Computed values

MgLaGa4 (F-43m) by r2SCAN+SOC -> volume 20.5 Å³/atom
SrCuAlN (P4/nmm) by PBEsol+D3(BJ)-ATM -> volume 16.3 Å³/atom
ScGaGeTe (P21/m), 2/2 SL by PET-OMat-S (machine-learned potential) -> G_H 18.88 GPa, Young's modulus (Voigt–Reuss–Hill average) 47.54 GPa, Poisson's ratio from the Hill-averaged bulk and shear moduli 0.259, longitudinal sound velocity v_l (polycrystalline) 3.312 km s⁻¹, speed of sound (shear waves, polycrystal) 1.889 km s⁻¹, θ_D^el 214.6 K
MnPtSe2S2 (P21/m), 2/2 SL by rev-vdW-DF2 -> volume 19.3 Å³/atom
HfVTe4 (P-3m1), 2 + 2 superlattice by r2SCAN+D3(BJ) -> single-crystal elastic constant C44 9.18 GPa, highest spin moment of any atom 1.770 μB
ordered Ca3Si0.5Ge0.5O (P4/mmm), 2/2 SL by HSE06 -> computed bandgap 0.48 eV [experiment: Ca3Si0.5Ge0.5O (alloy, Pnma): band gap 0.84 eV (diffuse reflectance)]
Nb2Mo2C3 (R3m), 4/4 SL by PET-OMAD-S (machine-learned potential) -> incompressibility 253 GPa
LaZrCo2Ge2 (P-3m1) by HSE06 -> computed bandgap 0.00 eV
ordered Ta0.5Nb0.5S2 (P-6m2), 1/1 SL by HISS -> computed bandgap 0.00 eV
3R-niobium disulfide by rVV10 -> volume 20.0 Å³/atom
germanium diselenide (GeSe2) (P21/c) by r2SCAN+D3(BJ) -> volume 27.6 Å³/atom
TaNbB4 (P6/mmm), 2 + 2 superlattice by PET-OMAD-S (machine-learned potential) -> incompressibility 263 GPa
ordered Y2CSe0.5S0.5 (R3m), 1/1 SL by GW (G0W0@PBE) -> computed bandgap 0.72 eV
Ti2CoSb (P21/m) by PBEsol -> formation energy -0.44 eV per atom
ordered NdCd0.5Hg0.5 (P4/mmm), 1/1 SL by HISS (remark: doubtful: the cells may be in different spin or electronic states, so their differences needn't come from the stated change) -> volume 28.2 Å³/atom
ordered Rb0.5K0.5BaP (P-4m2), 1/1 SL by r²SCAN -> orientationally averaged effective hole mass (harmonic average) 1.272 mₑ
SrAsH (R3m) by BLYP -> volume 23.9 Å³/atom
Ti2Fe3Pt3 (Pmmm) by PBEsol (remark: doubtful) -> formation energy -0.58 eV per atom
ordered Mg2Zn1.5Cd1.5Co (R-3m), 1/1 SL by PBEsol -> formation energy -0.01 eV per atom
Na4SiGeO6 (Cm), 2 + 2 superlattice by HSE06 -> mean Ge–neighbor distance (4 nearest neighbors) 1.756 Å, mean Si–neighbor distance (4 nearest neighbors) 1.643 Å
ordered Mg0.5Cd0.5Te (P-3m1), 1/1 SL by PET-OMat-S (machine-learned potential) -> volume 28.0 Å³/atom
SrNiRuSiGe (Imm2), 1/1 SL by SevenNet-0 (machine-learned potential) -> incompressibility 65 GPa
Sr2SiGeO6 (Pmma), 2 + 2 superlattice by SevenNet-l3i5 (machine-learned potential) -> volume 10.8 Å³/atom
ordered Cs0.5Rb0.5CdSb (P4mm) by optB88-vdW -> formation energy -0.45 eV per atom